Calculated properties

1. zinc-blende ZnSe (space group F-43m), -1.5% biaxial strain parallel to (001): PET-MAD-S 1.6 (machine-learned potential) lattice thermal conductivity at 300 K, averaged over x, y and z 22.47 W/(m K), κL perpendicular to c at 300 K 21.93 W/(m K), c-axis lattice thermal conductivity at 300 K 23.55 W/(m K), Tr(κL)/3 at 300 K with zero isotopic mass variance 23.88 W/(m K) [observed: ZnSe (F-43m): thermal conductivity 0.2 W/(cm K) (300 K, n-type, approximate); unstrained ZnSe (F-43m): thermal conductivity 0.19 W/(cm K) (300 K, lattice part), thermal conductivity 18 W/(m K) (300 K, CVD material)]
2. rutile SnO2 (space group P4_2/mnm), +3% biaxial strain parallel to (001): PET-OMat-S (machine-learned potential) lattice thermal conductivity at 300 K, averaged over x, y and z 28.39 W/(m K), κL perpendicular to c at 300 K 19.33 W/(m K), c-axis lattice thermal conductivity at 300 K 46.51 W/(m K), Tr(κL)/3 at 300 K with zero isotopic mass variance 29.73 W/(m K) [observed: unstrained SnO2 (P42/mnm): thermal conductivity 30.4 W/(m K) (328 K), thermal conductivity 98 W/(m K) (along c, 300 K); unstrained SnO2 (rutile, P42/mnm): thermal conductivity 55 W/(m K) (in the basal plane)]